First-principles data

r2SCAN predicts that Mg2Cd3S3Se2 (space group R3m) (+3% biaxial strain in the (0001) plane, other dimensions held) has a calculated Eg (direct) of 1.438 eV.

HSE06 gives TiPtS2Se2 (space group C2/m) (on the lattice of SnPtS2Se2) a calculated Eg (direct) of 1.056 eV.

evGW0@r2SCAN gives BBaO3 (space group P1, #1) (at 3 GPa) a calculated Eg (direct) of 6.585 eV.

In experiments on Hf2SSe3 (alloy, P-3m1), the band gap is 1.35 eV (300 K, optical absorption edge). mTASK gives Hf2SSe3 (space group Pm, #6) a calculated Eg (direct) of 1.698 eV.